pyrite-type MgTe2 by PBEsol -> lattice constant a 7.001 Å, ρ 5.411 g/cc, mean NN distance 2.822 Å; vs experiment: a = 7.025 Å (diffraction)
LuAgTeSe (space group P2/m) by PET-MAD-S 1.6 (machine-learned potential) -> E_f -1.2 eV atom⁻¹
ZrSnPt2S8 (space group C2/m) by PBEsol -> calculated smallest direct gap 0.777 eV
In2WO6 (space group I-42m) by HSE06 -> calculated VBM–CBM gap 3.6 eV